According to vdW-DF-cx, TaS2 (R-3m) has a mean atomic volume of 19.0 Å3/atom. Experimentally, TaS2 (Fmm2) has a volume of 35.06 Å³/atom (diffraction).